DFT results

According to PET-MAD-S 1.6 (machine-learned potential), a (110)-oriented CuInAl surface (Fmmm) (4.4 Å thick) has a surface formation energy of 0.90 J/m².
At the r2SCAN level, the neutral point defect V_Nb in A15 Nb3Pt (Pm-3n) (periodic cell with 32 atoms) shows a mean radial shift ⟨Δr⟩ of the defect's first neighbours (negative if inward) of -0.029 Å and a maximum atomic displacement in the host lattice of 0.096 Å.
According to vdW-DF-C09, the neutral point defect V_Ba in Ba2TiPbO6 (P4mm) (periodic cell with 30 atoms) (remark: doubtful: the moment doesn't fit the electron count, so bands are partly filled on this k-mesh) has a total spin magnetic moment of the cell of 1.096 Bohr magnetons and a largest atomic spin magnetic moment of 0.478 Bohr magnetons.
According to AM05, the neutral point defect Ga_i in YIn2GaO6 (R3) (40-atom simulation cell, with respect to the elemental phases) (remark: doubtful: it includes the strain energy of another functional's geometry) has a formation energy E_f of 3.08 eV.
According to r2SCAN, ScHf3Al12 (P4mm) has an average DOS within approximately ±0.4 eV of the Fermi level of 0.263 states/eV per atom.
At the PBE level, a (100)-oriented Cs5ClBr4 surface (I4/m) (16.9 Å thick) (remark: doubtful: it includes the strain energy of another functional's geometry) shows a surface formation energy of 0.14 J/m².
According to PBEsol, In3GaN2As2 (Pm) has a crystallographic density D_x of 6.209 g/cm³, an average distance from each atom to its closest neighbor of 2.229 Å, a lattice constant a of 6.330 Å, a unit cell dimension b of 3.741 Å, a lattice parameter c of 6.687 Å and a cell angle beta (conventional cell) of 90.94 °.
According to HSE06@PBE, a 2D sheet of CdI2-type HfS2 (3 ML) has a theoretical band gap of 2.01 eV. As measured, bulk HfS2 (P-3m1) has a band gap of 1.7 eV.
At the r2SCAN level, a sheet of HfSeTe (remark: doubtful) shows an electron work function of 4.75 eV.
According to PBEsol, Fe substituting for Sn (site 1 of 2) in Ba2SrSn3O9 (P4/mmm) (1 in 6) (remark: doubtful) has a total spin magnetic moment of the cell of 3.998 Bohr magnetons.
At the HSE06@PBE level, a (101)-oriented HfO2 surface (P4_2/nmc) (11.9 Å thick) shows a VBM depth below vacuum of 7.99 eV.
At the PBE+U+D3(BJ) level, the (11-20) surface of Cu2InAlO4 (P-3m1) (4.7 Å film) shows a theoretical band gap of 0.54 eV.